DFT results

DFT-PBEsol gives Fe4Co3Ni (Cmmm) (+4.5% shear strain between [100] and [010]) a theoretical band gap E_g of 0.00 eV.

DFT-r2SCAN gives a sheet of Pt2STe (-0.5% uniaxial strain along a shortest lattice vector) a theoretical band gap E_g of 0.00 eV.

DFT (LDA) predicts that GeSi₂O₆ (C222, orthorhombic) (under an applied pressure of 3 GPa) has a theoretical band gap E_g of 4.62 eV.

revPBE predicts that TiSiC₂ (P6₃mc, hexagonal) has a theoretical band gap E_g of 1.25 eV.

DFT-PBEsol predicts that ordered Pd₂Ge₀.₅Si₀.₅ (C2/m, monoclinic) (ε_biax = -3.6% in the (001) plane) has a theoretical band gap E_g of 0.00 eV.

DFT-HSE06 gives ZrPtS2Se2 (P2/m) a theoretical band gap E_g of 0.90 eV.

DFT-r2SCAN gives intermetallic YTiZr₂ (P3m1, trigonal) (ε_biax = -1% in the (0001) plane) a theoretical band gap E_g of 0.00 eV.

rVV10 predicts that Pt4S3Se4Te (Pm) (+2% biaxial strain in the (001) plane) has a theoretical band gap E_g of 0.17 eV.

PBE0@PBE predicts that SnSSe (P3m1, trigonal) (ε_biax = -1.2% in the (0001) plane) has a theoretical band gap E_g of 1.67 eV. In the lab, SnSSe (alloy, P-3m1) shows a band gap of 1.59 eV (nanostructure, diffuse reflectance).

DFT-r2SCAN predicts that the cesium rubidium hafnium fluoride CsRbHfF₆ (P3m1, trigonal) has a theoretical band gap E_g of 8.24 eV.

GW (G₀W₀@PBEsol) predicts that CsCl-type rubidium iodide (Pm-3m, cubic) has a theoretical band gap E_g of 5.49 eV. Experimentally, RbI (rocksalt, Fm-3m) has a band gap of 6.1 eV.

DFT-PBEsol gives ordered Mg₀.₅Zn₀.₅Se (P6₃mc, hexagonal) a theoretical band gap E_g of 1.68 eV.

DFT-PBEsol predicts that HgZnSe2 (P3m1) (+1.6% biaxial strain in the (10-10) plane, other dimensions held) has a theoretical band gap E_g of 0.00 eV.

HSE06+D3(BJ) predicts that InAl₂P₂As (P3m1, trigonal) has a theoretical band gap E_g of 2.07 eV.

optB88-vdW gives Ga4AlAs5 (R3m) (on the lattice of Ga4AlP5) a theoretical band gap E_g of 1.09 eV. Experiment gives Al0.2Ga0.8As (alloy, F-43m) a band gap of 1.76 eV (film, low temperature, -400 mV bias, photocurrent onset).

HSE06@PBE predicts that Mg2CdZnS4 (P4mm) has a theoretical band gap E_g of 1.57 eV.

PBE0@PBE gives ordered Hf₀.₇₅Zr₀.₂₅O₂ (P-4m2, tetragonal) a theoretical band gap E_g of 7.09 eV.

PBE0@PBE gives CdZnSe2 (R3m) a theoretical band gap E_g of 2.28 eV. As measured, CdZnSe2 (alloy, F-43m) has a band gap of 2.1 eV (experimental value quoted from Adachi's 2009 compilation).

GW (G₀W₀@PBE) gives ordered Ge₀.₅Si₀.₅O₂ (Cmmm, orthorhombic) (ε_[100] = -1.5%, uniaxial) a theoretical band gap E_g of 5.65 eV.

B3LYP predicts that Al₃As₂Sb (Imm2, orthorhombic) (under +1.12% shear between [100] and [001]) has a theoretical band gap E_g of 2.52 eV.

rev-vdW-DF2 gives AlTlNP (P3m1, trigonal) a theoretical band gap E_g of 0.00 eV.

DFT-r2SCAN predicts that intermetallic Cd₂Bi (P6/mmm, hexagonal) has a theoretical band gap E_g of 0.00 eV.

DFT-r2SCAN gives Li4NaF5 (I4/mmm) a theoretical band gap E_g of 9.01 eV.

PBE+rVV10L predicts that In2PAs (P-4m2) has a theoretical band gap E_g of 0.00 eV.